PBE gives a neutral Cu-on-Ni antisite in CoNiCu4 in R-3m (24-atom cell) an avg. 1NN radial relaxation around the defect (+ outward, − inward) of 0.028 Å and a largest displacement of a host atom of 0.028 Å.
PBE predicts that FeAl in Pm-3m has a cell parameter a of 2.882 Å, a ρ of 5.743 g/cm^3, a mean nearest-neighbour distance of 2.496 Å and a minimum nearest-neighbour distance of 2.496 Å. Experimentally, it has a = 2.89 Å (simple cubic) and a density of 5.6 g/cm³.
PBE gives a (10-10)-oriented surface of MoAl5 in P6_322 (film thickness 4.3 Å) a surface energy σ of 1.82 J/m².
LAK gives a (100)-oriented surface of Ag2GeS3 in Cmc2_1 (film thickness 5.8 Å) a calculated minimum direct energy gap of 2.086 eV. In the lab, bulk Ag2GeS3 (Cmc21) shows a smallest direct gap of 2.13 eV (powder, UV-vis diffuse reflectance).
PBEsol gives AlPO4 in I-4 a V/N of 15.6 Å3/atom. Experiment gives AlPO4 (P3121) a volume of 12.89 Å³/atom (diffraction).
PBE gives a neutral Fe-on-Ge antisite (FeGe) (site 2 of 2) in Mn3Fe3Ge2 in Amm2 (periodic cell with 32 atoms) (remark: doubtful) a mean density of states in a window of roughly ±0.4 eV centred on E_F of 0.954 states/eV per atom, a spin polarization near the Fermi level of 9.98 %, a cell spin magnetic moment of 37.72 Bohr magnetons and a largest atomic spin magnetic moment of 2.400 Bohr magnetons.
SCAN gives a (001)-oriented surface of MgO (film thickness 10.5 Å) a calculated electronic band gap of 4.22 eV. Measurements on bulk MgO (Fm-3m) find a band gap of 7.8 eV (direct).
HSE06@PBE predicts that a nanosheet of InTeI in P2_1/c (1 layer thick) has an ionisation energy of 6.23 eV.